| compound | space group | case | theory | remark | result | observed |
|---|---|---|---|---|---|---|
| K | Im-3m | - | DFT-PBEsol | - | density of states N(E) averaged over approximately E_F ± 0.2 eV 0.726 states/eV per atom; average Fermi velocity 8.463 10⁵ m/s; Voigt–Reuss–Hill shear modulus 1.36 GPa; VRH Young's modulus 3.65 GPa; c11 4.30 GPa; c12 3.51 GPa | shear modulus 1.3 GPa (bcc), Young's modulus 3.52 GPa, C11 3.71 GPa (bcc, single crystal, 295 K, adiabatic), C12 3.14 GPa (cubic, single crystal, 295 K) |
| Au | Fm-3m | at 6 GPa | DFT-PBE | - | density of states N(E) averaged over approximately E_F ± 0.2 eV 0.284 states/eV per atom; average Fermi velocity 13.43 10⁵ m/s; Voigt–Reuss–Hill shear modulus 24.53 GPa; VRH Young's modulus 70.30 GPa; c11 192.7 GPa; c12 166.0 GPa | Au (Fm-3m) at ambient pressure: shear modulus 27 GPa (polycrystal, pure, annealed); Au (fcc, Fm-3m) at ambient pressure: Young's modulus 80 GPa (298 K), C11 186 GPa, C12 159 GPa |
| Ta3InC | Pm-3m | - | DFT-r2SCAN | - | density of states N(E) averaged over approximately E_F ± 0.2 eV 1.277 states/eV per atom | - |
| WC-type NbN | - | - | DFT-PBEsol | - | density of states N(E) averaged over approximately E_F ± 0.2 eV 0.118 states/eV per atom; isotropically averaged Drude plasma energy 1.653 eV; basal-plane Drude plasma energy ħω_p 1.765 eV; mean ρ_0 × λ over crystal directions 57.02 10⁻¹⁶ Ω m²; ρ_0λ within the basal plane 50.99 10⁻¹⁶ Ω m²; ρ_0λ along c 74.68 10⁻¹⁶ Ω m² | NbN (Fm-3m): plasma energy 10.6 eV (film, ellipsometry), plasma energy 7.17 eV (film, 295 K, Drude-Lorentz fit to published optical spectra) |
| Ca2N | R-3m | - | r²SCAN+SOC | - | density of states N(E) averaged over approximately E_F ± 0.2 eV 0.261 states/eV per atom; average Fermi velocity 5.285 10⁵ m/s | - |
| SrAl2 | Fd-3m | keeping the LaAl2 lattice | DFT-PBEsol | - | density of states N(E) averaged over approximately E_F ± 0.2 eV 0.474 states/eV per atom | - |
| Ti4CN3 | Pm-3m | - | revPBE | - | density of states N(E) averaged over approximately E_F ± 0.2 eV 0.375 states/eV per atom | - |
| NbCo2Ga | P4/mmm | - | DFT-PBEsol | - | density of states N(E) averaged over approximately E_F ± 0.2 eV 0.709 states/eV per atom; average Fermi velocity 3.907 10⁵ m/s; Voigt–Reuss–Hill shear modulus 90.73 GPa; VRH Young's modulus 238.8 GPa; c11 319.2 GPa; c12 156.1 GPa | - |
| L12 Ag3In | - | biaxially strained by -1.5% in the (001) plane | DFT-r2SCAN | - | density of states N(E) averaged over approximately E_F ± 0.2 eV 0.282 states/eV per atom; average Fermi velocity 12.47 10⁵ m/s; isotropically averaged Drude plasma energy 8.585 eV; basal-plane Drude plasma energy ħω_p 8.637 eV; intraband plasma energy for polarisation parallel to the c axis 8.478 eV; mean ρ_0 × λ over crystal directions 9.183 10⁻¹⁶ Ω m² | - |
| YCo2B2 | I4/mmm | - | DFT (LDA) | - | density of states N(E) averaged over approximately E_F ± 0.2 eV 0.317 states/eV per atom | - |
| α-Cr | - | - | DFT-PBEsol | - | density of states N(E) averaged over approximately E_F ± 0.2 eV 0.687 states/eV per atom; average Fermi velocity 5.403 10⁵ m/s; Voigt–Reuss–Hill shear modulus 130.0 GPa; VRH Young's modulus 338.5 GPa; c11 534.1 GPa; c12 159.1 GPa | shear modulus 115.3 GPa (bcc), Young's modulus 279 GPa (bcc), C11 339.8 GPa (bcc, 298 K), C12 67.8 GPa (single crystal, 293 K) |
| AgCu2Al | P-3m1 | - | RPBE | - | density of states N(E) averaged over approximately E_F ± 0.2 eV 0.284 states/eV per atom; average Fermi velocity 8.114 10⁵ m/s | - |
| fluorite-type PtGa2 | Fm-3m | - | DFT-PBE | - | density of states N(E) averaged over approximately E_F ± 0.2 eV 0.418 states/eV per atom; average Fermi velocity 9.900 10⁵ m/s | - |
| TaNbMo2 | Fm-3m | - | PBE+SOC | - | density of states N(E) averaged over approximately E_F ± 0.2 eV 0.588 states/eV per atom; average Fermi velocity 7.905 10⁵ m/s | - |
| fluorite-type AuGa2 | - | under an applied pressure of 2.5 GPa | PBE+D3 | - | density of states N(E) averaged over approximately E_F ± 0.2 eV 0.296 states/eV per atom; average Fermi velocity 11.27 10⁵ m/s | - |
| B1 ScSb | - | biaxially strained by +1% in the (110) plane | DFT (LDA) | - | density of states N(E) averaged over approximately E_F ± 0.2 eV 0.186 states/eV per atom; average Fermi velocity 6.694 10⁵ m/s | - |
| alpha-Ti | P6_3/mmc | - | DFT-r2SCAN | - | density of states N(E) averaged over approximately E_F ± 0.2 eV 0.902 states/eV per atom; average Fermi velocity 3.021 10⁵ m/s; isotropically averaged Drude plasma energy 3.907 eV; basal-plane Drude plasma energy ħω_p 3.844 eV; intraband plasma energy for polarisation parallel to the c axis 4.031 eV; mean ρ_0 × λ over crystal directions 12.07 10⁻¹⁶ Ω m² | plasma energy 2.52 eV (Drude fit by eye to infrared optical constants) |
| L12 ScPt3 | Pm-3m | uniaxial [001] strain of +4.5% | DFT (LDA) | - | density of states N(E) averaged over approximately E_F ± 0.2 eV 0.668 states/eV per atom; average Fermi velocity 3.888 10⁵ m/s; elastic strain energy 20.87 meV atom⁻¹; longitudinal stress in uniaxial tension (+) or compression (−) 9.991 GPa | - |
| TaAgCo2 | P4/mmm | on the lattice of TaRuCo2 | DFT-PBEsol | doubtful | density of states N(E) averaged over approximately E_F ± 0.2 eV 0.289 states/eV per atom | - |
| Al2NP | R-3m | - | DFT-PBEsol | - | density of states N(E) averaged over approximately E_F ± 0.2 eV 0.208 states/eV per atom; average Fermi velocity 8.322 10⁵ m/s; Voigt–Reuss–Hill shear modulus 55.39 GPa; VRH Young's modulus 148.0 GPa; c11 197.0 GPa; c12 122.3 GPa | - |
| Ru2Al3 | I4/mmm | - | LAK | - | density of states N(E) averaged over approximately E_F ± 0.2 eV 0.228 states/eV per atom | - |
| gamma-MoC | P-6m2 | - | DFT-PBE | - | density of states N(E) averaged over approximately E_F ± 0.2 eV 0.216 states/eV per atom; average Fermi velocity 5.499 10⁵ m/s | - |
| YAg2In | Fm-3m | - | WC | - | density of states N(E) averaged over approximately E_F ± 0.2 eV 0.345 states/eV per atom; average Fermi velocity 7.292 10⁵ m/s | - |
| face-centered cubic Ag | - | shear strain of +4.5% between the [110] and [001] directions | DFT-PBEsol | - | density of states N(E) averaged over approximately E_F ± 0.2 eV 0.261 states/eV per atom; average Fermi velocity 14.13 10⁵ m/s; isotropically averaged Drude plasma energy 9.201 eV; mean ρ_0 × λ over crystal directions 8.361 10⁻¹⁶ Ω m²; shear stress 1.857 GPa | unstrained Ag (Fm-3m): plasma energy 9 eV (approximate, Drude plasma energy) |